Calculated properties

r²SCAN gives Rb2NiCl5 (space group I4mm) a heat of formation of -1.6 eV per atom. MACE-MPA-0 (machine-learned potential) gives RhPd (space group I41/amd, No. 141) a heat of formation of 0.1 eV per atom. LDA predicts that TeAsBr (space group C2/m) (remark: doubtful: it includes the strain energy of another functional's geometry) has a heat of formation of -0.3 eV per atom. AM05 gives HfNi3 (space group Pmmn, No. 59) a heat of formation of -0.5 eV per atom. In the lab, HfNi3 (P63/mmc) shows a formation enthalpy of -200 kJ/mol. HSE predicts that μ-Nb6Co7 (space group R-3m) has a heat of formation of -0.1 eV per atom. PET-OMat-S (machine-learned potential) gives Ca2Pd3As (space group R-3m, No. 166) a heat of formation of -0.8 eV per atom. r²SCAN gives MgSnTe2 (space group P4/nmm) a heat of formation of -0.6 eV per atom. PET-OMat-S (machine-learned potential) predicts that HfZr2NbSe8 (space group P2/m, No. 10) (remark: doubtful: it includes the strain energy of another functional's geometry) has a heat of formation of -1.2 eV per atom. RPA@r²SCAN predicts that RbInBiH (space group R3m, No. 160) has a heat of formation of -0.3 eV per atom. GGA-PBEsol gives SrGe4Se4S (space group Immm) a heat of formation of -0.6 eV per atom. SCAN predicts that HfSnSe2Te2 (space group Pm) (remark: doubtful: it includes the strain energy of another functional's geometry) has a heat of formation of -0.7 eV per atom. GGA-PBEsol predicts that Fe3Pt2 (space group I4/mmm, No. 139) has a heat of formation of -0.1 eV per atom.